Simulation summary

When BaRu2O6 (P-31m) is calculated with r2SCAN, the density of states within about 0.4 eV of the Fermi level is 0.570 states/eV per atom.
We ran HSE06 on zinc bismuth tin oxide (ZnBi₂SnO₆) (#146) and found that its calculated band gap is 4.3 eV.
When Fe₂Si (diiron silicide) (#164) is calculated with HISS, the net magnetic moment is 1.7 μB per atom.
When In2Al3PAs4 (I-4m2) (at 8 GPa) is calculated with r2SCAN (remark: without LO-TO splitting), the highest zone-center phonon frequency is 449 cm⁻¹.
When ordered Zr₀.₅Ti₃.₅CN (#44) is calculated with PET-MAD-S 1.6 (machine-learned potential), the bulk modulus is 188 GPa.
We ran PBEsol on barium indium oxide (Ba₃InO) (#221) (remark: without LO-TO splitting) and found that its highest zone-center phonon frequency is 145 cm⁻¹.
As measured, unstrained NbAs (I41md) has a volume of 17.39 Å³/atom (diffraction). When NbAs (niobium arsenide) (#109) (ε_biax = -2.4% in the (100) plane) is calculated with SOGGA11, the volume is 17 Å³ per atom.
We ran PBEsol on ordered Ba₀.₇₅Sr₀.₂₅O₂ (#71) and found that its formation energy is -2.0 eV per atom.
We ran MACE-MPA-0 (machine-learned potential) on nickel cobalt oxide (NiCoO₂) (#166) (ε_biax = +1.2% in the (0001) plane) and found that its lowest optical phonon at the zone centre (negative if imaginary) is 135.7 cm⁻¹.
When calcium yttrium oxide (CaY₂O₄) (#63) is calculated with r2SCAN, the density is 4.744 g/cm³, the mean distance to the nearest neighbour is 2.251 Å, the lattice constant a is 3.299 Å, the lattice constant b is 10.99 Å, the lattice constant c is 10.88 Å and the mean distance from the Y site to its 6 nearest neighbours is 2.288 Å.
When hcp ruthenium (#194) (+1.5% uniaxial deformation along [0001]) is calculated with GFN1-xTB (tight binding), the lowest optical phonon at the zone centre (negative if imaginary) is 148.2 cm⁻¹.
In the lab, ReSTe (F-43m) shows a = 10.057 Å (diffraction). We ran r2SCAN on ReSTe (#216) and found that its lattice constant a is 10.14 Å, its density is 8.825 g/cm³ and its mean distance to the nearest neighbour is 2.494 Å.
We ran r2SCAN on Ti₂GeC MAX phase and found that its density of states within about 0.2 eV of the Fermi level is 0.386 states/eV per atom.
When ordered In₀.₅Ga₀.₅S₀.₅Te₀.₅ (#164) (ε_biax = -0.5% in the (0001) plane) is calculated with BEEF-vdW, the lowest optical phonon at the zone centre (negative if imaginary) is 17.08 cm⁻¹.
When ordered Rb₀.₅K₀.₅BiF₄ (#12) is calculated with AM05 (remark: doubtful: it includes the strain energy of another functional's geometry), the formation energy is -2.5 eV per atom.
When NbIrPb (F-43m) is calculated with LDA, the calculated band gap is 0.7 eV.
We ran r2SCAN on intermetallic Ti₃FeRh₂ (#123) and found that its shear modulus (Hill average) is 69.12 GPa, its Young's modulus (Hill average) is 186.3 GPa, its Poisson's ratio (Hill average) is 0.348, its longitudinal speed of sound in a polycrystal is 6.096 km/s, its transverse speed of sound in a polycrystal is 2.946 km/s and its elastic Debye temperature is 408.2 K.
We ran PBEsol on ordered CsMgAs₀.₅Sb₀.₅ (#99) (remark: doubtful) and found that its static dielectric constant is 13.
We ran r²SCAN+D3(BJ)-ATM on magnesium beryllium zinc selenide (MgBeZn₂Se₄) (#156) and found that its volume is 22 Å³ per atom.
When barium lanthanum silicide (BaLaSi₂) (#63) is calculated with PBEsol, the resistivity at 300 K is 58 μΩ cm.
When sodium cadmium tin selenide (Na₂CdSnSe₄) (#82) is calculated with r2SCAN, the volume is 31 Å³ per atom.
When WTiSi4 (P4/nmm) is calculated with r2SCAN, the density is 6.946 g/cm³, the mean distance to the nearest neighbour is 2.607 Å, the lattice constant a is 3.197 Å, the lattice constant c is 16.10 Å and the mean distance from the Ti site to its 10 nearest neighbours is 2.672 Å.
We ran HSE06 on MgScTa (P3m1) and found that its lowest optical phonon at the zone centre (negative if imaginary) is 113.1 cm⁻¹.
When intermetallic Ti₄Ag (#139) is calculated with PBEsol, the elastic constant C33 is 158.9 GPa, the elastic constant C44 is 70.55 GPa, the Drude plasma energy (mean over directions) is 3.430 eV, the Drude plasma energy (in the basal plane) is 3.510 eV, the Drude plasma energy (along c) is 3.264 eV and the resistivity times mean free path, ρλ (mean over directions) is 11.18 10⁻¹⁶ Ω m².
We ran MACE-MPA-0 (machine-learned potential) on rhenium silver fluoride (ReAgF₆) (#148) and found that its volume is 17 Å³ per atom.
We ran HSE06 on intermetallic NbV₃Ni₂ (#42) and found that its volume is 13 Å³ per atom.
When ordered ScAl₀.₇₅Ga₀.₂₅ (#8) is calculated with PET-OMat-S (machine-learned potential), the highest zone-centre vibration of the computed cell is 332.1 cm⁻¹.
We ran HSE06 on tantalum niobium germanide (TaNbGe) (#69) (-1% uniaxial deformation along [001]) (remark: without LO-TO splitting) and found that its highest zone-center phonon frequency is 315 cm⁻¹.
As measured, unstrained WS2 (3R, R3m) has a = 3.162, c = 18.35 Å and a density of 7.73 g/cm³. When 3R-tungsten disulfide (+1% uniaxial deformation along [112̄0]) is calculated with r²SCAN+D3(BJ), the lattice constant a is 3.173 Å, the lattice constant c is 18.52 Å, the density is 7.602 g/cm³, the mean distance to the nearest neighbour is 2.402 Å, the shortest distance from W to its first shell of neighbours is 2.402 Å and the longest distance from W to its first shell of neighbours is 2.411 Å.
When NaGaGeO₄ (#82) is calculated with MS1, the hole mass (harmonic mean over directions) is 2.704 m_e.
When strontium platinum oxide (SrPtO₃) (#186) is calculated with PBEsol, the volume is 14 Å³ per atom.
We ran PBEsol on intermetallic ZrTa₂Rh₉ (#164) (-2% uniaxial deformation along [112̄0]) (remark: without LO-TO splitting) and found that its highest zone-center phonon frequency is 265 cm⁻¹.